TaMoCo6 in #123; RPBE (remark: doubtful: it includes the strain energy of another functional's geometry); formation energy -0.09 eV per atom
VFe2Al in Fm-3m, +2% biaxial strain in the (110) plane; DFT (LDA) (remark: without LO-TO splitting); highest Γ-point phonon frequency 396 cm-1
GeSi2O6 in #5, -2.4% uniaxial strain along [001], other dimensions held; DFT-PBE (remark: doubtful); min. Ge–1NN distance 1.750 Å; longest Ge–neighbour distance in the first coordination sphere 1.752 Å
Cd2Hg2S3Se in #25; PET-MAD-S 1.6+D3(BJ) (machine-learned potential); formation energy -0.54 eV per atom
KYHf2O6 in #123; WC (remark: doubtful); hole effective mass m_h* harmonically averaged over directions 1.242 mₑ
TiWAl6 in #123; DFT-PBEsol; V/N 15.1 Å3/atom
NbMoO5 in #38, -0.75% biaxial strain in the (001) plane; DFT-PBE (remark: doubtful); highest spin magnetic moment among all atomic sites 0.246 μB
B1 VC, -1.6% biaxial strain in the (001) plane; GFN1-xTB (tight binding); lowest ω_opt(Γ) (< 0 if imaginary) 399.5 cm-1
LiMnO2 in #70, -2.25% biaxial strain in the (001) plane; DFT-PBEsol; hole effective mass m_h* harmonically averaged over directions 1.963 mₑ; highest spin magnetic moment among all atomic sites 3.402 μB; ΔE vs. the undeformed cell 8.924 meV/atom; mean in-plane normal stress in the tension-positive convention -7.100 GPa; vs experiment: unstrained LiMnO2 (Pmmn): ordered moment 3.69 μB (for Mn, 11 K, neutron powder diffraction)
GaAlN2 in #123, -3% uniaxial strain along [001], other dimensions held; HSE06@PBE; calculated lowest direct bandgap 3.248 eV
GdYBr6, isolated sheet, +0.5% biaxial strain in its plane; DFT-PBE; net magnetic moment μ 0.88 μB/atom
WMoTe4, isolated sheet; DFT (LDA); CBM depth below vacuum 3.84 eV